{"formula": "W2Mo2S7Se", "sg": "P3m1", "case": "at 0.5 GPa", "xc": "rev-vdW-DF2", "average volume per atom [Å³ per atom]": 18.1}
{"formula": "TiMoN2", "sg": "P3m1, no. 156", "xc": "LAK", "near-Fermi-level density of states (DOS, window half-width ≈ 0.2 eV) [states/eV per atom]": 0.379, "average v_F [10⁵ m/s]": 2.438}
{"formula": "SnSiC2", "sg": "P-4m2, no. 115", "case": "+2.4% biaxial strain in the (001) plane", "xc": "MACE-MPA-0 (machine-learned potential)", "average volume per atom [Å³ per atom]": 13.6}
{"formula": "Na4CuPdF8", "sg": "P-1, no. 2", "case": "+1.6% biaxial strain in the (100) plane", "xc": "HSE06", "computed E_g [eV]": 3.36}
{"formula": "ScRh6C2Se2", "sg": "Pm, no. 6", "xc": "rSCAN", "remark": "doubtful: it includes the strain energy of another functional's geometry", "ΔH_f [eV/atom]": -0.18}
{"formula": "PbGeO2", "case": "two-dimensional crystal", "xc": "rev-vdW-DF2", "ionization energy [eV]": 4.88}
{"formula": "RbBe2BO3F2", "sg": "R32", "case": "on the lattice of CsBe2BO3F2", "experimental value": "unstrained RbBe2BO3F2 (R32): optical gap 7.75 eV (UV absorption edge)", "xc": "HSE06@PBE", "computed direct band gap [eV]": 7.444}
{"formula": "cubic GaAs", "case": "-3% biaxial strain in the (001) plane", "experimental value": "unstrained GaAs (zinc-blende, F-43m): density 5.317 g/cm³ (X-ray density from lattice constant)", "xc": "PBE", "theoretical density [g cm⁻³]": 5.187, "mean nearest-neighbour (NN) spacing [Å]": 2.470, "shortest Ga–neighbor distance in the first coordination shell [Å]": 2.470, "largest Ga–ligand distance in the first coordination shell [Å]": 2.470, "(001) out-of-plane strain [%]": 2.595}
{"formula": "K3FeSi2O7", "sg": "P63/mmc, no. 194", "xc": "r2SCAN", "magnetization M [μB per atom]": 0.39}
{"formula": "Pb2TiTaO6", "sg": "Pmm2, no. 25", "case": "at 1.5 GPa", "xc": "PBEsol", "computed E_g [eV]": 0.00}
{"formula": "MoNbSe2Te2", "sg": "P3m1", "xc": "r2SCAN+D3(BJ)", "computed E_g [eV]": 0.00}
{"formula": "La4O4SSe", "sg": "P2/m, no. 10", "case": "+2.4% biaxial strain in the (001) plane", "xc": "SevenNet-0 (machine-learned potential)", "average volume per atom [Å³ per atom]": 20.9}
{"formula": "Zr2CN", "sg": "R-3m, no. 166", "xc": "LDA", "average volume per atom [Å³ per atom]": 12.1}
{"formula": "GaVTe4", "sg": "P2/m", "case": "-1% uniaxial strain along [001]", "xc": "PW91", "computed E_g [eV]": 0.00}
{"formula": "K2CoSe2", "sg": "Ibam", "case": "spins ferromagnetic", "xc": "PBEsol", "ΔH_f [eV/atom]": -0.70}
{"formula": "VTiGe2", "sg": "Pmmn", "case": "on the lattice of HfTiGe2", "xc": "revPBE", "magnetization M [μB per atom]": 0.14}